First-principles data

crystal, space group, method, volume per atom [Å^3/atom], measured
hexagonal CeNi2Al intermetallic, "P6_3/mmc, no. 194", r2SCAN, 16.7, -
tetragonal praseodymium zinc germanide (PrZn2Ge2), "I4/mmm, no. 139", r2SCAN, 19.5, -
orthorhombic In5As3Se3, "Pmm2, no. 25", r²SCAN+rVV10, 29.0, -
tetragonal Hf5Bi4 intermetallic, "I4/m, no. 87", r2SCAN, 26.3, -
wurtzite-derived Mg2SbN3, -, r2SCAN, 13.5, -
tetragonal Mg2SnGeP4, "I-4, no. 82", r2SCAN, 23.5, -
tetragonal ThGeO4, "I4_1/a, no. 88", r2SCAN, 12.8, ThGeO4 (I41/amd): volume = 14.24 Å³/atom (diffraction)
orthorhombic K2TeOF4, "Cmcm, no. 63", r²SCAN+rVV10, 16.8, volume = 17.95 Å³/atom (diffraction)
LaBi2O4I, P4/mmm, HSE06, 19.5, volume = 19.32 Å³/atom (diffraction)
monoclinic barium iron oxide (Ba2FeO4), "P2_1/c, no. 14", r2SCAN, 16.9, -
α-ZnP2O6, C2/c, r²SCANh, 11.3, volume = 11.31 Å³/atom (diffraction)
chalcopyrite MgSiP2, -, r2SCAN, 20.9, volume = 20.65 Å³/atom (diffraction)
monoclinic Ni3Sb2Te2, "Cm, no. 8", r²SCAN+rVV10, 19.5, -
rhombohedral sodium mercury fluoride (NaHgF3), "R3c, no. 161", rev-vdW-DF2, 15.1, -
La3NiGa, Pmc21, r2SCAN, 27.1, -
dimorphite (As4S3), -, r²SCAN+D4, 26.9, volume = 26.28 Å³/atom (diffraction)
tetragonal Ag2GaBSe4, "I-4, no. 82", HSE06, 22.1, -
tetragonal barium copper oxide (BaCu2O2), "I4_1/amd, no. 141", HSEsol, 16.0, volume = 16.48 Å³/atom (diffraction)
orthorhombic hafnium tantalum silicide (HfTa3Si2), "Fmm2, no. 42", r2SCAN, 16.5, -
rhombohedral CdInSbTe, "R3m, no. 160", HSE06, 35.2, -
Ti4Ga5Al, P4/m, r2SCAN, 15.6, -
orthorhombic AcHg2In intermetallic, "Cmcm, no. 63", r²SCAN+rVV10, 27.6, -
hexagonal V5Ge3B, "P6_3/mcm, no. 193", r2SCAN, 12.7, -
orthorhombic erbium copper germanide (Er3Cu4Ge4), "Immm, no. 71", r2SCAN, 17.0, volume = 17.19 Å³/atom (diffraction)